First-principles data

- alpha-tin(II) selenide, ultrathin sheet, thickness 1 layer: rev-vdW-DF2 E_vac − E_VBM 4.48 eV [measured: SnSe (orthorhombic (GeS-type, Pnma)): ionisation energy = 4.92 eV ((100) face, XPS secondary cut-off)]
- ordered Cd₀.₅Hg₀.₅Te(112̄0) (space group P3m1, #156), t_film = 4.6 Å: AM05 theoretical direct band gap 2.277 eV
- zinc germanium nitride (ZnGeN₂) (space group R3m, #160), (112̄0) facet, t_film = 4.8 Å: LDA E_vac − E_VBM 5.92 eV
- scandium aluminate (ScAlO₃) (space group R3c, #161), Pb_Al defect, 25% Pb doping: GGA-PBE total magnetization of the cell 0.996 μ_B, maximum spin magnetic moment on a single atom 0.225 μ_B
- CuAl2-type iron digermanide(101), t_film = 9.4 Å: GGA-PBEsol (remark: not the ground state) surface energy σ 1.29 J m⁻²
- ditantalum silicide (Ta₂Si) (space group I4/mcm, #140), V_Ta× defect, 24-atom supercell: r²SCAN average nearest-neighbor outward relaxation at the defect site -0.021 Å, max. displacement of host atoms 0.174 Å
- ordered Hf₀.₅Zr₀.₅(112̄0) (space group P6̄m2, #187), t_film = 9.5 Å: GGA-PBE electron work function 3.14 eV
- titanium orthosilicate (TiSiO₄) (space group Pmc2₁, #26), (010) facet, t_film = 15.3 Å: r²SCAN surface energy σ 1.43 J m⁻²
- ordered MoS₀.₅Se₁.₅ (space group P3m1, #156), Liᵢ× defect, 24-atom host supercell, chemical potentials taken from the elemental phases: LDA (remark: doubtful: it includes the strain energy of another functional's geometry) defect formation energy -0.69 eV
- pseudobrookite magnesium dititanate(001), t_film = 10.1 Å: GGA-PBEsol E_vac − E_CBM 4.14 eV
- fluorite-type LuH2 (space group Fm-3m), Ta substituting for Lu, 1 in 8: r²SCAN unit-cell edge length a 4.914 Å, ⟨dNN⟩ (dopant site, 8-fold coordination) 1.978 Å, ΔV_atom/V_atom -4.640 %
- CeGa₂Al₂ (space group I4/mmm, #139): GGA-PBEsol net magnetization 0.13 μ_B/atom
- ordered WTe₁.₅S₀.₅ (space group Cm, #8), ultrathin sheet, number of layers: 2: HSE06@PBE (remark: doubtful) E_vac − E_CBM 3.43 eV
- zinc-blende GaN (space group F-43m): GGA-PBE unit-cell edge length a 4.548 Å, density ρ 5.910 g/cm^3, ⟨dNN⟩ 1.970 Å, average distance d_avg from Ga to the 4 nearest atoms 1.970 Å [measured: a = 4.5 Å (zincblende, 298 K), density = 6.095 g/cm³ (zincblende)]
- ordered HfS₀.₅SeTe₀.₅ (space group Pm, #6), ultrathin sheet, number of layers: 3: PBE+D3(BJ) (remark: doubtful) electronic density of states near the Fermi level (within about 0.2 eV) 0.101 states/eV per atom
- Sr2WCrO6 (space group P4/mmm): LDA electronic density of states near the Fermi level (within about 0.4 eV) 0.297 states/eV per atom, near-EF spin polarization 23.67 %, maximum spin magnetic moment on a single atom 2.186 μ_B
- CaMgF₄ (space group P4/mmm, #123): PET-MAD-S 1.6 (machine-learned potential) mean atomic volume 11.7 Å³/atom
- lithium magnesium nitride (LiMgN) (space group Pnma, #62), (001) facet, t_film = 12.5 Å: HSE06@PBE theoretical band-gap energy 1.33 eV [measured: bulk LiMgN (alloy, Fm-3m): band gap = 3.3 eV]
- PdPtTe₂(010) (space group P2₁/m, #11), t_film = 4.0 Å: GGA-PBEsol electronic density of states near the Fermi level (within about 0.2 eV) 0.334 states/eV per atom
- WIrO₄ (space group Cmmm, #65), Ir_W× defect, 24-atom host supercell, chemical potentials taken from the elemental phases: TPSS (remark: doubtful: it includes the strain energy of another functional's geometry) defect formation energy 3.36 eV
- ordered Zr₂Ta₀.₅Nb₀.₅WC₄ (space group P1̄, #2): GGA-PBEsol mean atomic volume 11.5 Å³/atom
- Al₅InN₆ (space group C2/m, #12): vdW-DF-cx formation energy from the elements -1.21 eV/atom
- LaFeSi (space group P4/nmm, #129), Ni_Fe defect, site fraction 1/8: GGA-PBEsol electronic density of states near the Fermi level (within about 0.4 eV) 0.810 states/eV per atom
- CdI2-type magnesium iodide, ultrathin sheet, number of layers: 2: PBE+D3(BJ) E_vac − E_VBM 6.33 eV